DFT results

DFT (PBEsol) run on ZrO2(101) slab (P42/nmc), film thickness 8.8 Å finished: electron affinity = 3.2 eV [experimental value: ZrO2 (phase not stated): electron affinity 2.07 eV]
HSE06@PBE run on Zn3SO2(110) slab (Cmc21), film thickness 10.2 Å finished: electron affinity = 4.4 eV
r²SCAN+D4 run on SbAs(11-20) slab (R3m), film thickness 6.1 Å finished: electron affinity = 4.5 eV
HSE06 hybrid DFT run on KO3Br(11-20) slab (R3m), film thickness 17.8 Å (remark: doubtful: the run may have ended in a false, metastable or unconverged electronic or spin state) finished: electron affinity = 1.9 eV
DFT (PBEsol) run on chalcopyrite AgGaTe2(110) slab, film thickness 11.1 Å finished: electron affinity = 4.0 eV
revPBE run on CdO, (001)-oriented slab, ca. 12 Å thick, outermost cadmium exchanged for magnesium finished: electron affinity = 4.2 eV
DFT (PBEsol) run on SiSn (P63mc), (10-10) surface, 7.3 Å film, hydrogen-capped finished: electron affinity = 3.6 eV
SCAN run on rock-salt NaBr(110) slab (Fm-3m), film thickness 8.5 Å finished: electron affinity = 2.0 eV [experimental value: NaBr (Fm-3m): electron affinity 0.4 eV (experimental parameter quoted from the review by Poole et al.)]
r2SCAN meta-GGA run on AlN (Fm-3m), (001) surface, 14.2 Å film finished: electron affinity = 1.0 eV [experimental value: AlN (wurtzite, P63mc): electron affinity 1.9 eV (298 K)]
r2SCAN meta-GGA run on TaNbAsP (Imm2), (010) surface, 3.4 Å film finished: electron affinity = 4.9 eV
HSE06@PBE run on MgZnO2 (P-6m2), (11-20) surface, 8.8 Å film finished: electron affinity = 3.4 eV
HSE06@PBE run on ZrSSe (P3m1), sheet, 5 layers (remark: doubtful: differences from other cells or methods may come from unequal k-meshes, smearings or other settings) finished: electron affinity = 5.0 eV
DFT (PBE) run on ZnSiN2(11-20) slab (R3m), film thickness 6.1 Å finished: electron affinity = 4.2 eV
DFT-LDA run on BiSbSeTe2 (R3m), two-dimensional (2D) nanosheet, number of layers: 1 finished: electron affinity = 4.4 eV
DFT (PBEsol) run on R8 Si(10-11) slab, hydrogen-terminated film, 10.4 Å thick finished: electron affinity = 3.9 eV
r²SCAN+rVV10 run on SnGeSeTe (Pm), two-dimensional (2D) nanosheet, number of layers: 1 (remark: doubtful) finished: electron affinity = 4.1 eV
r2SCAN meta-GGA run on YNbO4(100) slab (P21), film thickness 15.6 Å finished: electron affinity = 3.9 eV
HSE06@PBE run on InGaO3(0001) slab (R-3), film thickness 18.8 Å finished: electron affinity = 4.2 eV
optB88-vdW run on MgZnS2(11-20) slab (R3m), film thickness 3.9 Å finished: electron affinity = 3.6 eV
DFT (PBEsol) run on InGaAl2N4 (I-4), (100) surface, 6.8 Å film finished: electron affinity = 4.6 eV
r2SCAN meta-GGA run on TiS3, two-dimensional (2D) nanosheet finished: electron affinity = 5.0 eV
revPBE run on GaAlPSb(11-20) slab (R3m), film thickness 8.2 Å finished: electron affinity = 4.0 eV
r²SCAN+D3(BJ) run on Mg2SSe(11-20) slab (P3m1), film thickness 10.4 Å finished: electron affinity = 3.0 eV
HSE06@PBE run on W2S3Te (Pmn21), two-dimensional (2D) nanosheet, N = 2 layers (remark: doubtful) finished: electron affinity = 4.7 eV